First-principles data

MACE-MPA-0 (machine-learned potential) run on tetragonal Cu₃Co₃FeCr [P4̄m2] finished: frequency of the lowest Γ-point optical mode (negative values denote imaginary frequencies) = 119.6 cm-1
PBE run on monoclinic Sc₂Sn₂SeTe₄ [Cm] finished: E_form = -0.81 eV per atom
PBE run on hexagonal Re₃Mo [P6₃/mmc] finished: electronic DOS in a window of about ±0.2 eV centered on the Fermi energy = 1.073 states/eV per atom, relative energy E_rel (reference: Pmm2 structure) = -2.42 meV atom⁻¹
r2SCAN run on PbSe (lead(II) selenide), 2D slab finished: frequency of the lowest Γ-point optical mode (negative values denote imaginary frequencies) = 33.70 cm-1
HSE06 run on trigonal ordered In₀.₂₅Sc₀.₂₅Al₀.₅N [P3m1], (101̄0) biaxial strain, ε = +1% finished: theoretical Eg^dir = 2.557 eV
MACE-MPA-0+D3(BJ) (machine-learned potential) run on PbSi2N4 [Imma] finished: mean atomic volume = 10.6 Å³ per atom
PBE run on cubic Cd₃Ta [Pm3̄m], (001) biaxial strain, ε = +0.5% finished: theoretical band gap = 0.00 eV
PBE run on tetragonal TaAlPb₂O₆ [P4/mmm] finished: theoretical Eg^dir = 1.561 eV
MACE-MPA-0 (machine-learned potential) run on Heusler MnCo₂Sb [Fm3̄m] finished: longitudinal wave speed cL in a polycrystal = 5.132 km s⁻¹, polycrystalline shear wave velocity = 2.479 km s⁻¹, Debye temperature derived from elastic moduli = 348.7 K
PBE run on rhombohedral CdS (cadmium(II) sulfide) [R3̄m], in the MnS lattice finished: bulk modulus B0 = 178 GPa; vs measured: unstrained CdS (P63mc): bulk modulus = 62 GPa
WC run on Ta5V5N12 [P321] (remark: doubtful: it includes the strain energy of another functional's geometry) finished: E_form = -1.46 eV per atom
rigid-ion Morse (force field) run on 2H-CuAlO₂, P = 3 GPa finished: mean atomic volume = 9.7 Å³ per atom; vs measured: CuAlO2 (P63/mmc) at ambient pressure: volume = 9.99 Å³/atom (diffraction)